Calculations on Sc₃In₃GaN₇ (space group R3m) (+0.75% (0001) biaxial strain) with PBEsol yield a conduction-band effective mass of 0.31 m_e.
With PBE, we obtain for Sr₂MnReBi₄ (space group I4̄m2) (remark: doubtful) a calculated energy gap of 0.00 eV.
Calculations on anatase (TiO₂) with PBEsol yield a static relative permittivity of 48.5. As measured, TiO2 (I41/amd) has a static permittivity of 31 (anatase, average over directions).
Calculations on H₄NF (space group P6₃mc) with PET-MAD-S 1.6 (machine-learned potential) yield a volume of 10.0 Å³ per atom. When H4NF (P63mc) is measured, the volume is 10.17 Å³/atom (diffraction).
Calculations on SiO₂ (space group I4/mmm) (-3% uniaxial deformation along [100]) with LDA yield a calculated energy gap of 5.32 eV. Measurements on unstrained SiO2 (quartz, P3121) find a band gap of 9.0 eV (approximate).
Calculations on MnFe₂Co₃Ni₆ (space group Pmm2) with PBEsol yield an E_form of -0.04 eV/atom.
With HSE06@PBE, we obtain for ordered RuGe₀.₅Si₀.₅ (space group P2₁) (uniaxial ε_[010] = -2.25%, ε_⊥ = 0) (remark: doubtful: the step to a band edge, which was taken from another method's bands, may not hold here) a calculated energy gap of 0.15 eV. In experiments on unstrained RuGe0.5Si0.5 (alloy, P213), the band gap is 0.2 eV (electrical transport).
Calculations on B₆Sb (space group R3̄m) with r2SCAN yield a density ρ of 4.276 g/cm³, a mean NN distance of 1.815 Å, a lattice parameter along the a axis of 6.451 Å, a unit-cell parameter c of 12.06 Å and a mean distance between the antimony site and the 3 closest atoms of 2.169 Å.
With PBEsol, we obtain for Sn2Zn3SSe4 (space group Cm) an E_form of -0.40 eV/atom.
Calculations on NbW3Se8 (space group P-6m2) with GFN1-xTB (tight binding) yield a lowest ω_opt(Γ) (< 0 if imaginary) of 12.11 cm^-1.
Calculations on AlIn₂GaO₆ (space group R3) (-4.5% (0001) biaxial strain, out-of-plane dimension fixed) with PBE yield an E_strained − E_unstrained of 74.02 meV per atom and an average of the two in-plane principal stresses (tension taken as positive) of -25.93 GPa.
Calculations on Au2InAl3 (space group Fmm2) with PBEsol yield a density ρ of 8.948 g/cm³, a mean NN distance of 2.696 Å, a lattice parameter along the a axis of 5.530 Å, a unit cell dimension b of 9.163 Å, a unit-cell parameter c of 8.638 Å and a mean distance between the gold site and the 10 closest atoms of 2.767 Å.
With PBEsol, we obtain for SnGe₂SeTe₂ (space group P3m1) (+1.5% (0001) biaxial strain) a lattice parameter along the a axis of 4.234 Å, a unit-cell parameter c of 10.27 Å, a density ρ of 6.231 g/cm³, a mean NN distance of 2.861 Å, a d_min(Te–first shell) of 2.863 Å and a longest Te bond length in the first coordination shell of 3.106 Å.
With PBE, we obtain for Ti2GaAl (space group P4/mmm) (+2.25% biaxial strain in the (001) plane, other dimensions held) a mean NN distance of 2.851 Å, a d_min(Ti–first shell) of 2.839 Å and a longest Ti bond length in the first coordination shell of 2.890 Å.
With PBEsol, we obtain for LaPb2NbO6 (space group P4/mmm) an E_form of -1.89 eV/atom.
Calculations on TiHfCN (space group R3m) (+2.4% uniaxial strain along [1-100]) with PBE yield a calculated energy gap of 0.00 eV.
Calculations on Ba₂BiNbO₆ (space group P4/mmm) with PBE yield a lattice parameter along the a axis of 4.333 Å, a unit-cell parameter c of 8.660 Å, a density ρ of 6.868 g/cm³ and a mean NN distance of 2.271 Å.
With r2SCAN, we obtain for TiTaSi4 (space group F222) (+1.5% uniaxial strain along [100]) a density of states within about 0.2 eV of the Fermi energy of 0.239 states/eV per atom, an E_strained − E_unstrained of 3.536 meV per atom and a uniaxial normal stress (compression negative) of 5.290 GPa.
Calculations on FeCoB (space group Cm) (+1.6% uniaxial strain along [010]) with PET-OMat-S (machine-learned potential) yield a volume of 8.9 Å³ per atom.
With HSE06@PBE, we obtain for a two-dimensional crystal of ordered W₀.₅Mo₀.₅S₂ a calculated energy gap of 2.39 eV.
With vdW-DF-cx, we obtain for Cd₅Zn₃SSe₇ (space group R3m) (-1.2% (0001) biaxial strain) a calculated lowest direct band-gap energy E_dir of 0.706 eV.
Calculations on B20 MnSi (space group P213) with PBE yield a volume of 11.6 Å³ per atom. When MnSi (P213) is measured, the volume is 11.84 Å³/atom (diffraction).
Calculations on Cd2STe (space group P-4m2) with LDA yield a calculated lowest direct band-gap energy E_dir of 0.531 eV.
Calculations on Sn3SiO8 (space group R-3) with LDA yield an arithmetic mean of the Voigt and Reuss shear moduli of 127.0 GPa, a VRH Young's modulus of 326.6 GPa, an elastic tensor component C11 of 450.7 GPa, an elastic tensor component C12 of 188.0 GPa and an elastic tensor component C13 of 130.4 GPa.
Calculations on Cu₃TaSe₄ (space group P4̄3m) with PBEsol (remark: without LO-TO splitting) yield an ω_max(Γ) of 279 cm^-1.
With PBE, we obtain for ordered Sn₀.₂Si₀.₈C (space group P3m1) a bulk modulus B_0 of 188 GPa.
Calculations on Ga₂CS (space group P3m1) (+1% (0001) biaxial strain) with LDA yield a lowest ω_opt(Γ) (< 0 if imaginary) of 98.72 cm^-1.
Calculations on orthorhombic CaF₂ (-2% uniaxial deformation along [010]) with r2SCAN yield a volume of 12.2 Å³ per atom. In the lab, unstrained CaF2 (Fm-3m) shows a volume of 13.59 Å³/atom (diffraction).
With PET-OMat-S (machine-learned potential), we obtain for Ba₃ZrTi₂O₉ (space group P4mm) (at 15 GPa) a volume of 12.8 Å³ per atom.
Calculations on Na3AgH4O4 (space group Cm) (-2.25% uniaxial strain along [010]) with HSE06@PBE yield a calculated lowest direct band-gap energy E_dir of 2.963 eV.
Calculations on ScVNb₂O₈ (space group C222) with PET-OMat-S (machine-learned potential) (remark: without LO-TO splitting) yield an ω_max(Γ) of 832 cm^-1.
Calculations on ZrTaSi₂ (space group Pmmm) with PBE (remark: doubtful: it includes the strain energy of another functional's geometry) yield an E_form of -0.35 eV/atom.